Computed values

(1 0 0) CuIn2AsS2 surface in I-4m2, no. 119, thickness t = 8.1 Å by HSE12 -> calculated Eg 0.9 eV
MoCr in Cmmm, no. 65 by HSE06 hybrid DFT -> calculated Eg 0.0 eV
ZnInNO in Pmc21 by PBEsol+D3 -> calculated Eg 0.0 eV
Co2PdSi2 in P4/mbm, (100) surface, 9.9 Å film by vdW-DF-C09 -> calculated Eg 0.0 eV
(1 1 0) Hf5Se4 surface in I4/m, no. 87, thickness t = 7.3 Å by HSE06 hybrid DFT -> calculated Eg 0.0 eV
(0 1 0) Ag2Se surface in Pnma, no. 62, thickness t = 4.8 Å by r2SCAN meta-GGA -> calculated Eg 2.2 eV [observed: bulk Ag2Se (P212121): band gap 0.15 eV]
TiMo2CrC4 in Pmm2, no. 25 by r2SCAN meta-GGA -> calculated Eg 0.0 eV
(1 1 0) TiTaMo2 surface in P4mm, no. 99, thickness t = 11.1 Å by HISS -> calculated Eg 0.0 eV
CsAgBr2, thin (100)-oriented layer, thickness: approx. 10 Å by HSE06 hybrid DFT -> calculated Eg 3.4 eV
(1 0 0) SrMgPdSi2 surface in I-4m2, no. 119, thickness t = 6.3 Å by DFT-LDA -> calculated Eg 0.0 eV
LiP in P21/c by DFT (PBEsol) -> calculated Eg 0.7 eV
(10-10) NaIrS2 surface in P-3m1, no. 164, thickness t = 9.4 Å by HSEsol -> calculated Eg 0.8 eV
Sr2GeAsSb in P-1 by HSE06 hybrid DFT -> calculated Eg 0.0 eV
V, thin (111)-oriented layer, thickness: approx. 8 Å by HISS -> calculated Eg 0.0 eV
Pt4SeS5Te2 in P1, no. 1 by HSE06+D3(BJ) -> calculated Eg 0.0 eV
(10-10) Rh2In2Sn surface in P-3m1, no. 164, thickness t = 11.5 Å by HSE06 hybrid DFT -> calculated Eg 0.0 eV